Relaxed structures from a DFT study of Ru on Sc's site in Sc2O3 (Ia-3)

They can include metastable forms and reference structures, such as a clean host or a free molecule. Learned potentials proposed many of the starting structures, and made any amorphous part.

A periodic cell (O48RuSc31, charge -5), relaxed in DD-RSH-CAM with forces of up to 0.11 eV/Å left:
80
Lattice="0 0 -9.8336 0 9.8336 0 9.8336 0 0" pbc="T T T"
Sc 4.89 0.025 -9.832
Sc 7.391 2.119 -9.814
Sc 4.973 4.952 -9.828
Sc 2.475 7.69 -9.735
O 6.29 3.631 -8.891
O 1.41 6.127 -8.877
O 3.511 1.311 -8.849
O 8.218 8.454 -8.619
O 0.973 3.505 -8.531
O 8.543 5.835 -8.515
O 5.741 6.222 -8.455
O 4.072 8.495 -8.488
O 6.153 0.96 -8.427
O 8.69 1.604 -8.403
O 3.637 3.976 -8.436
O 1.463 8.661 -8.189
Sc 4.909 2.462 -7.722
Sc 9.809 7.432 -7.737
Sc 7.734 0.058 -7.393
Sc 2.097 4.907 -7.377
Sc 7.024 4.954 -7.433
Sc 2.819 9.81 -7.348
Sc 9.809 2.476 -7.026
Sc 4.94 7.391 -7.007
O 1.314 0.989 -6.339
O 8.528 4.021 -6.282
O 3.606 5.856 -6.275
O 6.216 8.923 -6.271
O 4.005 1.395 -6.192
O 5.855 3.557 -6.212
O 0.911 6.281 -6.222
O 8.949 8.478 -6.208
O 1.393 3.645 -5.856
O 6.292 6.213 -5.859
O 8.475 1.351 -5.802
O 3.567 8.532 -5.815
Sc 7.39 7.76 -4.968
Sc 0.006 0.035 -4.92
Sc 4.93 0.005 -4.862
Sc 2.466 2.114 -4.916
Sc 7.383 2.83 -4.894
Sc 0.001 4.946 -4.891
Sc 4.925 4.933 -4.899
Sc 2.41 7.011 -4.916
O 1.35 8.531 -4.08
O 6.267 1.341 -4.003
O 3.551 3.632 -3.974
O 8.422 6.238 -3.991
O 8.386 9.02 -3.814
O 0.97 1.476 -3.725
O 8.896 3.55 -3.613
O 1.355 5.777 -3.611
O 3.982 6.306 -3.602
O 5.831 8.425 -3.602
O 3.619 0.943 -3.545
O 6.21 3.99 -3.525
Sc 4.911 2.417 -2.801
Sc 9.71 7.567 -2.753
Sc 2.808 4.95 -2.44
Sc 7.773 4.907 -2.436
Sc 2.011 9.732 -2.405
Sc 7.136 9.72 -2.378
Sc 0.055 2.351 -2.097
Sc 4.912 7.401 -2.062
O 8.366 1.201 -1.509
O 1.327 4.001 -1.372
O 6.268 5.903 -1.391
O 8.989 6.161 -1.368
O 1.289 7.973 -1.39
O 5.783 1.384 -1.277
O 3.997 3.561 -1.299
O 3.655 8.911 -1.339
O 1.565 1.376 -1.067
Ru 9.61 9.429 -1.107
O 8.457 3.647 -0.909
O 3.598 6.202 -0.903
O 6.207 8.547 -0.9
Sc 7.65 7.271 -0.236
Sc 2.466 2.805 -0.022
Sc 0.01 4.896 -0.013

A periodic cell (O48RuSc31, charge +5), relaxed in HSE06 with forces of up to 0.11 eV/Å left:
80
Lattice="0 0 -9.8336 0 9.8336 0 9.8336 0 0" pbc="T T T"
Ru 0.007 0.007 -9.827
Sc 4.924 0.007 -9.826
Sc 7.292 2.165 -9.831
Sc 2.523 2.873 -9.756
Sc 0.008 4.924 -9.828
Sc 4.92 4.921 -9.828
Sc 2.551 7.678 -9.826
O 8.554 8.692 -9.148
O 3.547 1.305 -8.904
O 6.323 3.637 -8.894
O 1.384 6.288 -8.876
O 9.16 1.294 -8.68
O 5.855 6.323 -8.555
O 0.93 3.549 -8.527
O 3.897 8.46 -8.53
O 1.154 9.164 -8.539
O 6.288 0.958 -8.448
O 3.634 3.995 -8.42
O 8.539 5.946 -8.449
Sc 4.945 2.498 -7.695
Sc 0.003 7.293 -7.668
Sc 7.035 4.952 -7.351
Sc 7.679 0.007 -7.283
Sc 2.874 0.077 -7.31
Sc 2.14 4.948 -7.335
Sc 0.078 2.521 -6.961
Sc 4.896 7.366 -7.026
O 1.306 0.93 -6.286
O 8.565 3.99 -6.314
O 3.623 5.876 -6.285
O 8.888 8.46 -6.275
O 6.21 8.906 -6.31
O 3.995 1.413 -6.199
O 5.874 3.548 -6.212
O 0.939 6.323 -6.197
O 8.458 1.305 -5.936
O 6.295 6.224 -5.862
O 1.412 3.636 -5.84
O 3.52 8.564 -5.843
Sc 0.005 0.007 -4.912
Sc 4.922 0.005 -4.912
Sc 2.498 2.14 -4.889
Sc 7.365 2.811 -4.938
Sc 0.005 4.922 -4.911
Sc 4.923 4.923 -4.91
Sc 2.48 7.035 -4.882
Sc 7.346 7.705 -4.934
O 6.323 1.28 -3.979
O 3.547 3.622 -3.96
O 8.435 6.211 -3.98
O 1.385 8.541 -3.887
O 8.907 3.523 -3.623
O 3.972 6.297 -3.611
O 5.852 8.435 -3.622
O 3.635 0.94 -3.512
O 0.958 1.384 -3.547
O 6.222 3.972 -3.537
O 1.279 5.854 -3.509
O 8.54 8.914 -3.538
Sc 9.77 7.324 -2.857
Sc 4.95 2.482 -2.799
Sc 2.166 0.003 -2.54
Sc 2.811 4.896 -2.468
Sc 7.704 4.899 -2.487
Sc 6.976 9.77 -2.511
Sc 0.008 2.55 -2.155
Sc 4.899 7.346 -2.128
O 1.305 3.898 -1.375
O 6.212 5.853 -1.397
O 3.56 8.889 -1.372
O 8.691 0.686 -1.281
O 5.946 1.386 -1.295
O 3.99 3.52 -1.269
O 8.913 6.295 -1.293
O 0.686 8.554 -1.141
O 8.461 3.559 -0.945
O 3.522 6.21 -0.927
O 6.295 8.541 -0.92
O 1.294 1.155 -0.672
Sc 7.323 6.978 -0.063

A periodic cell (O48RuSc31, charge +4, atomic moments summing to 1 μB), relaxed in HSE06:
80
Lattice="0 0 -9.8336 0 9.8336 0 9.8336 0 0" pbc="T T T"
Sc 7.306 2.144 -9.812
Sc 2.494 2.859 -9.773
O 8.529 8.666 -9.11
O 3.533 1.303 -8.91
O 6.317 3.632 -8.901
O 1.369 6.298 -8.889
O 9.067 1.287 -8.645
O 5.846 6.323 -8.563
O 1.144 9.16 -8.556
O 0.932 3.574 -8.532
O 8.53 5.932 -8.454
O 3.879 8.457 -8.543
O 6.245 0.955 -8.447
O 3.624 3.991 -8.435
Sc 4.93 2.494 -7.708
Sc 9.814 7.306 -7.691
Sc 2.119 4.946 -7.354
Sc 7.021 4.945 -7.362
Sc 7.69 0.014 -7.318
Sc 2.855 0.071 -7.327
Sc 0.054 2.509 -6.997
Sc 4.887 7.368 -7.033
O 1.294 0.93 -6.298
O 8.552 3.986 -6.322
O 3.612 5.874 -6.295
O 8.88 8.46 -6.274
O 6.199 8.901 -6.323
O 3.979 1.407 -6.21
O 5.861 3.544 -6.219
O 0.924 6.323 -6.211
O 8.449 1.302 -5.926
O 1.396 3.628 -5.852
O 6.288 6.22 -5.87
O 3.51 8.564 -5.855
Sc 4.913 0.003 -4.92
Sc 9.829 0.004 -4.92
Sc 2.481 2.131 -4.894
Sc 7.36 2.808 -4.942
Sc 4.912 4.92 -4.92
Sc 9.829 4.92 -4.92
Sc 2.465 7.033 -4.896
Sc 7.344 7.709 -4.946
O 6.315 1.277 -3.985
O 3.536 3.62 -3.97
O 8.429 6.213 -3.987
O 1.375 8.539 -3.913
O 0.945 1.38 -3.564
O 8.901 3.517 -3.628
O 3.963 6.296 -3.621
O 5.846 8.434 -3.63
O 3.626 0.94 -3.517
O 6.213 3.968 -3.544
O 1.273 5.854 -3.517
O 8.531 8.91 -3.541
Sc 4.938 2.473 -2.806
Sc 9.771 7.331 -2.842
Sc 2.804 4.896 -2.478
Sc 7.706 4.894 -2.485
Sc 2.137 9.826 -2.522
Sc 6.971 9.77 -2.513
Sc 0.009 2.534 -2.148
Sc 4.895 7.347 -2.132
O 1.294 3.907 -1.386
O 6.201 5.85 -1.404
O 3.581 8.885 -1.392
O 8.682 0.679 -1.281
O 5.946 1.383 -1.297
O 3.978 3.517 -1.278
O 8.892 6.267 -1.307
O 0.759 8.554 -1.193
O 8.456 3.543 -0.95
O 3.509 6.208 -0.939
O 6.29 8.537 -0.931
O 1.299 1.173 -0.727
Sc 7.33 6.983 -0.066
Sc 4.913 0.003 -0.003
Ru 9.831 0.003 -0.002
Sc 4.913 4.92 -0.004
Sc 9.83 4.92 -0.003
Sc 2.52 7.695 -0.028

A periodic cell (O48RuSc31, charge +3, atomic moments summing to 1.9 μB), relaxed in HSE06 with forces of up to 0.20 eV/Å left:
80
Lattice="0 0 -9.8336 0 9.8336 0 9.8336 0 0" pbc="T T T"
Sc 2.497 2.838 -9.778
Sc 2.504 7.711 -9.818
O 8.561 8.63 -9.092
O 3.557 1.302 -8.901
O 6.321 3.625 -8.903
O 1.386 6.246 -8.887
O 9.089 1.297 -8.66
O 5.852 6.318 -8.56
O 6.278 0.942 -8.461
O 0.929 3.54 -8.536
O 8.54 5.929 -8.455
O 3.925 8.451 -8.538
O 1.216 9.034 -8.532
O 3.624 3.979 -8.437
Sc 4.941 2.474 -7.718
Sc 0.015 7.332 -7.711
Sc 2.12 4.933 -7.356
Sc 7.03 4.937 -7.371
Sc 2.831 0.051 -7.347
Sc 7.712 9.825 -7.33
Sc 0.059 2.493 -6.991
Sc 4.897 7.365 -7.028
O 1.301 0.937 -6.276
O 8.557 3.979 -6.322
O 3.616 5.865 -6.297
O 8.887 8.451 -6.266
O 6.212 8.902 -6.325
O 3.983 1.396 -6.212
O 5.866 3.539 -6.22
O 0.938 6.321 -6.207
O 8.449 1.293 -5.935
O 1.397 3.626 -5.852
O 6.294 6.215 -5.871
O 3.513 8.555 -5.855
Sc 4.915 0 -4.92
Sc 9.832 0 -4.919
Sc 2.478 2.118 -4.9
Sc 7.361 2.806 -4.942
Sc 4.916 4.916 -4.919
Sc 9.832 4.916 -4.919
Sc 2.47 7.027 -4.896
Sc 7.354 7.714 -4.939
O 6.317 1.277 -3.985
O 3.537 3.618 -3.968
O 8.434 6.207 -3.987
O 1.382 8.54 -3.903
O 0.945 1.382 -3.572
O 8.893 3.512 -3.631
O 3.965 6.294 -3.619
O 5.849 8.438 -3.628
O 8.53 8.895 -3.562
O 3.619 0.93 -3.512
O 6.215 3.967 -3.542
O 1.273 5.854 -3.516
Sc 4.935 2.468 -2.811
Sc 9.772 7.339 -2.847
Sc 2.119 0.008 -2.507
Sc 2.801 4.897 -2.467
Sc 7.711 4.9 -2.483
Sc 7.001 9.783 -2.492
Sc 9.816 2.501 -2.128
Sc 4.891 7.359 -2.122
O 1.291 3.903 -1.384
O 6.208 5.854 -1.401
O 3.555 8.891 -1.377
O 8.615 0.799 -1.305
O 5.907 1.382 -1.301
O 3.978 3.515 -1.28
O 8.901 6.292 -1.302
O 0.74 8.537 -1.177
O 8.446 3.587 -0.951
O 3.512 6.209 -0.935
O 6.274 8.531 -0.938
O 1.269 1.204 -0.745
Sc 7.334 6.995 -0.06
Sc 4.916 0.001 -0.002
Ru 9.832 0 -0.001
Sc 7.326 2.123 -0.021
Sc -0.001 4.917 -0.002
Sc 4.916 4.915 -0.003

A periodic cell (O48RuSc31, charge +2, atomic moments summing to 2.9 μB), relaxed in HSE06:
80
Lattice="0 0 -9.8336 0 9.8336 0 9.8336 0 0" pbc="T T T"
Sc 2.479 2.828 -9.79
O 8.533 8.612 -9.029
O 3.548 1.301 -8.901
O 6.321 3.623 -8.901
O 1.385 6.248 -8.892
O 9.025 1.3 -8.614
O 5.855 6.319 -8.557
O 0.934 3.55 -8.534
O 8.539 5.908 -8.453
O 3.924 8.449 -8.543
O 1.22 9.026 -8.536
O 6.248 0.944 -8.449
O 3.624 3.981 -8.441
Sc 4.933 2.473 -7.722
Sc 0.002 7.35 -7.73
Sc 2.828 0.045 -7.357
Sc 2.114 4.934 -7.363
Sc 7.025 4.932 -7.372
Sc 7.727 9.829 -7.353
Sc 0.045 2.478 -7.007
Sc 4.901 7.371 -7.029
O 1.301 0.935 -6.286
O 8.553 3.976 -6.322
O 3.62 5.865 -6.301
O 8.889 8.447 -6.25
O 6.209 8.899 -6.323
O 3.98 1.394 -6.211
O 5.864 3.535 -6.216
O 0.933 6.321 -6.213
O 8.448 1.294 -5.911
O 1.393 3.625 -5.855
O 6.297 6.213 -5.867
O 3.513 8.554 -5.859
Sc 4.915 -0.001 -4.919
Sc 9.832 0 -4.92
Sc 2.472 2.115 -4.902
Sc 7.369 2.808 -4.934
Sc 4.915 4.916 -4.919
Sc 9.832 4.917 -4.919
Sc 2.462 7.026 -4.904
Sc 7.36 7.718 -4.937
O 6.318 1.279 -3.98
O 3.533 3.62 -3.972
O 8.437 6.208 -3.983
O 1.382 8.54 -3.927
O 0.943 1.385 -3.588
O 8.898 3.512 -3.625
O 3.968 6.298 -3.623
O 5.851 8.438 -3.627
O 8.531 8.897 -3.552
O 3.621 0.934 -3.515
O 6.212 3.968 -3.538
O 1.278 5.856 -3.516
Sc 4.93 2.463 -2.81
Sc 9.787 7.354 -2.831
Sc 2.104 0.003 -2.484
Sc 2.807 4.902 -2.466
Sc 7.717 4.899 -2.476
Sc 7.004 9.787 -2.482
Sc 9.829 2.482 -2.108
Sc 4.898 7.36 -2.117
O 1.293 3.924 -1.387
O 6.208 5.852 -1.397
O 3.585 8.89 -1.388
O 8.611 0.807 -1.302
O 5.908 1.384 -1.297
O 3.975 3.513 -1.282
O 8.896 6.283 -1.304
O 0.806 8.533 -1.224
O 8.447 3.585 -0.946
O 3.511 6.21 -0.937
O 6.283 8.532 -0.939
O 1.298 1.222 -0.809
Sc 4.916 0 -0.002
Ru 9.832 0 -0.003
Sc 7.349 2.105 0.001
Sc 0 4.917 -0.003
Sc 4.915 4.916 -0.003
Sc 7.353 7.006 -0.048
Sc 2.482 7.728 -0.006

A periodic cell (O48RuSc31, charge +1, atomic moments summing to 1.9 μB), relaxed in HSE06:
80
Lattice="0 0 -9.8336 0 9.8336 0 9.8336 0 0" pbc="T T T"
Sc 7.366 2.101 -9.828
Sc 2.461 2.813 -9.809
O 8.505 8.589 -8.968
O 3.538 1.296 -8.902
O 6.314 3.624 -8.898
O 1.387 6.229 -8.897
O 8.965 1.326 -8.591
O 5.856 6.318 -8.552
O 0.934 3.538 -8.541
O 3.94 8.447 -8.543
O 1.243 8.965 -8.51
O 6.227 0.939 -8.448
O 3.623 3.977 -8.445
O 8.54 5.891 -8.45
Sc 4.926 2.465 -7.724
Sc 0.005 7.365 -7.736
Sc 2.812 0.029 -7.372
Sc 2.108 4.925 -7.371
Sc 7.024 4.927 -7.377
Sc 7.732 9.827 -7.369
Sc 0.026 2.465 -7.023
Sc 4.904 7.373 -7.026
O 1.294 0.936 -6.297
O 8.549 3.976 -6.32
O 3.62 5.86 -6.304
O 6.208 8.895 -6.319
O 3.975 1.392 -6.211
O 5.859 3.532 -6.214
O 0.937 6.316 -6.212
O 8.893 8.446 -6.232
O 8.448 1.291 -5.894
O 1.391 3.624 -5.858
O 6.301 6.211 -5.864
O 3.514 8.551 -5.861
Sc -0.001 -0.001 -4.918
Sc 4.916 0 -4.919
Sc 2.464 2.111 -4.908
Sc 7.372 2.808 -4.931
Sc 4.916 4.917 -4.92
Sc 9.832 4.917 -4.919
Sc 2.459 7.025 -4.909
Sc 7.367 7.723 -4.93
O 6.317 1.283 -3.978
O 3.532 3.622 -3.975
O 8.44 6.209 -3.981
O 1.385 8.541 -3.944
O 0.938 1.389 -3.606
O 8.894 3.516 -3.627
O 3.972 6.301 -3.624
O 5.855 8.441 -3.627
O 3.624 0.938 -3.52
O 6.211 3.973 -3.535
O 1.283 5.858 -3.519
O 8.536 8.898 -3.541
Sc 4.928 2.459 -2.811
Sc 9.804 7.369 -2.817
Sc 2.099 0.007 -2.471
Sc 2.806 4.905 -2.463
Sc 7.723 4.908 -2.468
Sc 7.018 9.805 -2.466
Sc 9.825 2.468 -2.102
Sc 4.907 7.368 -2.114
O 1.291 3.942 -1.388
O 6.208 5.856 -1.395
O 3.603 8.893 -1.391
O 8.589 0.866 -1.327
O 5.891 1.386 -1.293
O 3.975 3.516 -1.286
O 8.898 6.295 -1.298
O 0.868 8.507 -1.247
O 1.325 1.242 -0.87
O 8.443 3.604 -0.943
O 3.517 6.208 -0.942
O 6.294 8.537 -0.937
Sc 4.917 4.917 -0.002
Sc 9.831 4.916 -0.002
Sc 7.369 7.018 -0.03
Sc 2.467 7.733 -0.011
Sc 4.915 9.832 -0.003
Ru 9.832 9.832 -0.002

A periodic cell (O48RuSc31, atomic moments summing to 1 μB), relaxed in HSE06 with forces of up to 0.11 eV/Å left:
80
Lattice="0 0 -9.8336 0 9.8336 0 9.8336 0 0" pbc="T T T"
Sc 7.378 2.094 -9.82
Sc 2.448 2.812 -9.819
O 3.525 1.297 -8.9
O 6.305 3.631 -8.897
O 1.387 6.219 -8.9
O 8.467 8.58 -8.936
O 8.879 1.402 -8.538
O 0.932 3.537 -8.541
O 5.853 6.318 -8.55
O 3.961 8.45 -8.545
O 1.269 8.933 -8.486
O 6.202 0.936 -8.441
O 3.62 3.983 -8.442
O 8.54 5.879 -8.45
Sc 0.006 7.39 -7.753
Sc 4.915 2.462 -7.733
Sc 2.804 0.015 -7.383
Sc 7.742 0.01 -7.387
Sc 2.097 4.924 -7.375
Sc 7.02 4.927 -7.38
Sc 0.002 2.454 -7.029
Sc 4.908 7.387 -7.028
O 1.289 0.937 -6.303
O 8.539 3.982 -6.314
O 3.62 5.861 -6.309
O 6.207 8.901 -6.313
O 3.972 1.395 -6.213
O 5.852 3.533 -6.212
O 0.93 6.318 -6.217
O 8.894 8.446 -6.228
O 8.442 1.295 -5.856
O 1.391 3.629 -5.854
O 6.299 6.213 -5.86
O 3.514 8.546 -5.86
Sc 4.91 0.002 -4.919
Sc 9.828 0.001 -4.921
Sc 2.454 2.102 -4.911
Sc 7.374 2.814 -4.921
Sc 4.909 4.918 -4.917
Sc 9.83 4.918 -4.919
Sc 2.45 7.023 -4.915
Sc 7.372 7.735 -4.928
O 6.309 1.289 -3.978
O 3.521 3.624 -3.978
O 8.435 6.208 -3.984
O 1.381 8.543 -3.982
O 0.93 1.389 -3.611
O 8.895 3.519 -3.622
O 3.973 6.31 -3.627
O 5.853 8.443 -3.627
O 3.617 0.936 -3.522
O 6.205 3.978 -3.53
O 1.284 5.854 -3.522
O 8.536 8.899 -3.535
Sc 4.915 2.454 -2.814
Sc 9.823 7.383 -2.808
Sc 2.81 4.914 -2.458
Sc 7.727 4.912 -2.463
Sc 7.022 9.821 -2.455
Sc 2.082 9.824 -2.45
Sc 9.822 2.449 -2.086
Sc 4.909 7.376 -2.105
O 8.555 0.909 -1.351
O 1.288 3.96 -1.393
O 6.207 5.856 -1.395
O 3.624 8.902 -1.395
O 5.863 1.388 -1.296
O 3.971 3.517 -1.29
O 8.891 6.299 -1.296
O 0.942 8.437 -1.298
O 1.362 1.262 -0.904
O 8.438 3.618 -0.938
O 3.517 6.212 -0.941
O 6.3 8.542 -0.939
Ru -0.001 0.006 -0.003
Sc 4.913 0.003 -0.001
Sc 4.91 4.92 -0.005
Sc 9.832 4.918 -0.003
Sc 7.377 7.03 -0.018
Sc 2.444 7.746 -0.017

A periodic cell (O48RuSc31, charge -1), relaxed in HSE06 with forces of up to 0.12 eV/Å left:
80
Lattice="0 0 -9.8336 0 9.8336 0 9.8336 0 0" pbc="T T T"
Sc 2.443 2.799 -9.831
O 3.531 1.294 -8.896
O 6.307 3.621 -8.902
O 1.388 6.203 -8.902
O 8.404 8.52 -8.862
O 8.858 1.428 -8.523
O 0.939 3.533 -8.541
O 8.54 5.843 -8.453
O 5.853 6.307 -8.546
O 3.991 8.447 -8.544
O 6.202 0.933 -8.445
O 3.627 3.983 -8.439
O 1.311 8.859 -8.408
Sc 9.831 7.406 -7.757
Sc 4.918 2.455 -7.74
Sc 2.799 0.002 -7.394
Sc 7.753 0 -7.408
Sc 2.097 4.92 -7.38
Sc 7.022 4.915 -7.388
Sc 0.004 2.442 -7.036
Sc 4.921 7.386 -7.026
O 1.295 0.938 -6.304
O 8.541 3.977 -6.312
O 3.624 5.859 -6.31
O 6.213 8.9 -6.308
O 3.981 1.394 -6.209
O 5.856 3.526 -6.212
O 0.932 6.308 -6.216
O 8.9 8.443 -6.204
O 1.394 3.627 -5.854
O 6.306 6.207 -5.858
O 3.523 8.541 -5.859
O 8.447 1.294 -5.847
Sc 4.914 -0.001 -4.918
Sc 9.832 0 -4.92
Sc 2.455 2.097 -4.917
Sc 7.385 2.811 -4.916
Sc -0.001 4.917 -4.92
Sc 4.914 4.915 -4.918
Sc 2.446 7.022 -4.921
Sc 7.377 7.735 -4.923
O 6.306 1.292 -3.981
O 3.522 3.625 -3.98
O 8.438 6.205 -3.983
O 1.382 8.541 -3.993
O 0.932 1.388 -3.633
O 8.9 3.525 -3.623
O 3.976 6.308 -3.628
O 5.851 8.438 -3.63
O 3.618 0.933 -3.528
O 6.207 3.975 -3.529
O 1.289 5.854 -3.527
O 8.538 8.893 -3.533
Sc 4.909 2.448 -2.814
Sc 9.83 7.39 -2.801
Sc 2.813 4.921 -2.45
Sc 7.733 4.911 -2.458
Sc 2.079 9.83 -2.429
Sc 7.033 9.831 -2.446
Sc 0 2.428 -2.081
Sc 4.911 7.378 -2.1
O 8.52 0.975 -1.431
O 1.293 3.989 -1.388
O 6.205 5.852 -1.398
O 3.632 8.902 -1.39
O 5.841 1.386 -1.296
O 3.976 3.524 -1.293
O 8.89 6.301 -1.297
O 0.973 8.405 -1.315
O 1.427 1.313 -0.976
O 8.444 3.631 -0.935
O 3.524 6.214 -0.935
O 6.3 8.54 -0.944
Sc 4.917 0.001 -0.001
Sc 7.403 2.078 -0.004
Sc 0.001 4.917 -0.003
Sc 4.914 4.916 -0.004
Sc 7.388 7.036 -0.006
Sc 2.427 7.755 -0.002
Ru 9.83 9.832 -0.004

A periodic cell (O48RuSc31, charge -2, atomic moments summing to 1 μB), relaxed in HSE06 with forces of up to 0.16 eV/Å left:
80
Lattice="0 0 -9.8336 0 9.8336 0 9.8336 0 0" pbc="T T T"
Ru 9.817 0.017 -9.813
Sc 2.428 2.788 -9.83
O 3.519 1.296 -8.892
O 6.273 3.634 -8.908
O 1.385 6.19 -8.903
O 8.344 8.52 -8.816
O 0.942 3.538 -8.534
O 8.537 5.84 -8.457
O 5.852 6.306 -8.545
O 4.01 8.451 -8.54
O 6.154 0.922 -8.447
O 8.645 1.679 -8.374
O 3.619 3.984 -8.44
O 1.342 8.82 -8.388
Sc 9.82 7.431 -7.766
Sc 4.906 2.452 -7.742
Sc 2.79 0 -7.404
Sc 7.753 0.056 -7.42
Sc 2.091 4.923 -7.385
Sc 7.021 4.907 -7.395
Sc 9.824 2.465 -7.013
Sc 4.932 7.399 -7.028
O 1.294 0.945 -6.305
O 8.53 4.007 -6.281
O 3.628 5.86 -6.317
O 6.217 8.915 -6.303
O 3.975 1.399 -6.205
O 5.853 3.527 -6.212
O 0.926 6.311 -6.224
O 8.9 8.457 -6.203
O 6.306 6.211 -5.862
O 3.534 8.541 -5.861
O 8.455 1.301 -5.78
O 1.401 3.641 -5.841
Sc 4.914 0.002 -4.921
Sc 9.83 0.002 -4.92
Sc 2.446 2.091 -4.91
Sc 7.387 2.817 -4.901
Sc 4.912 4.918 -4.92
Sc 9.83 4.92 -4.919
Sc 2.443 7.022 -4.937
Sc 7.383 7.747 -4.931
O 1.377 8.538 -4.05
O 6.292 1.297 -3.979
O 3.519 3.625 -3.98
O 8.428 6.198 -3.995
O 0.931 1.38 -3.631
O 8.904 3.528 -3.614
O 1.298 5.833 -3.554
O 3.976 6.31 -3.631
O 5.852 8.438 -3.636
O 3.611 0.923 -3.535
O 6.2 3.98 -3.525
O 8.538 8.89 -3.529
Sc 4.894 2.442 -2.816
Sc 0.009 7.371 -2.82
Sc 7.735 4.914 -2.456
Sc 7.035 0.004 -2.439
Sc 2.809 4.927 -2.446
Sc 2.078 9.785 -2.423
Sc 0.003 2.407 -2.071
Sc 4.918 7.381 -2.102
O 8.479 1.019 -1.449
O 1.29 3.993 -1.384
O 6.206 5.852 -1.398
O 1.154 8.192 -1.446
O 3.668 8.908 -1.393
O 5.809 1.384 -1.305
O 3.969 3.526 -1.295
O 8.882 6.301 -1.302
O 1.472 1.311 -1.017
O 6.306 8.539 -0.951
O 8.437 3.648 -0.938
O 3.543 6.206 -0.936
Sc 4.914 0.001 -0.003
Sc 7.383 2.105 -0.006
Sc 4.908 4.918 -0.004
Sc 9.83 4.916 -0.003
Sc 7.391 7.047 -0.004
Sc 2.437 7.733 -0.003

A periodic cell (O48RuSc31, charge -3, atomic moments summing to 1.9 μB), relaxed in HSE06:
80
Lattice="0 0 -9.8336 0 9.8336 0 9.8336 0 0" pbc="T T T"
Ru 0.321 0.702 -9.761
Sc 4.905 4.875 -9.816
Sc 9.824 4.913 -9.812
Sc 7.386 7.02 -9.791
Sc 2.427 7.734 -9.815
Sc 4.924 9.817 -9.83
Sc 2.35 2.737 -9.743
O 3.57 1.269 -8.864
O 6.296 3.595 -8.886
O 1.387 6.196 -8.898
O 8.296 8.448 -8.73
O 5.848 6.264 -8.515
O 4.032 8.429 -8.53
O 6.188 0.896 -8.446
O 8.708 1.537 -8.414
O 0.896 3.634 -8.45
O 3.616 3.951 -8.407
O 8.531 5.804 -8.428
O 1.376 8.752 -8.309
Sc 4.931 2.423 -7.735
Sc 9.815 7.408 -7.743
Sc 2.091 4.927 -7.369
Sc 7.031 4.869 -7.371
Sc 2.798 9.814 -7.4
Sc 7.729 9.815 -7.389
Sc 0.042 2.404 -7.036
Sc 4.933 7.361 -7.012
O 1.314 0.909 -6.277
O 8.545 3.959 -6.271
O 3.645 5.831 -6.289
O 6.22 8.866 -6.291
O 3.996 1.374 -6.201
O 5.868 3.495 -6.187
O 0.936 6.279 -6.199
O 8.903 8.419 -6.164
O 8.464 1.268 -5.794
O 1.418 3.606 -5.822
O 6.318 6.176 -5.835
O 3.55 8.508 -5.84
Sc 2.46 2.064 -4.907
Sc 7.417 2.786 -4.879
Sc 0.01 4.878 -4.899
Sc 4.928 4.881 -4.898
Sc 2.459 6.98 -4.923
Sc 7.397 7.703 -4.9
Sc -0.001 9.81 -4.903
Sc 4.935 9.812 -4.928
O 1.378 8.483 -4.056
O 6.301 1.272 -3.98
O 3.53 3.594 -3.957
O 8.45 6.176 -3.972
O 0.939 1.34 -3.67
O 3.654 0.886 -3.572
O 8.921 3.518 -3.599
O 3.992 6.275 -3.606
O 5.861 8.405 -3.63
O 6.215 3.949 -3.505
O 1.311 5.813 -3.522
O 8.547 8.852 -3.505
Sc 4.891 2.421 -2.788
Sc 0.029 7.361 -2.785
Sc 2.165 9.723 -2.498
Sc 2.824 4.892 -2.401
Sc 7.748 4.89 -2.431
Sc 7.033 9.826 -2.448
Sc 0.1 2.38 -2.052
Sc 4.942 7.344 -2.082
O 8.444 1.078 -1.561
O 6.209 5.821 -1.373
O 1.105 8.299 -1.386
O 3.695 8.848 -1.395
O 1.85 1.377 -1.266
O 5.806 1.355 -1.291
O 4.012 3.536 -1.286
O 1.302 4.02 -1.326
O 8.885 6.316 -1.279
O 8.428 3.67 -0.916
O 3.546 6.189 -0.908
O 6.333 8.517 -0.942
Sc 7.431 2.082 -0.044
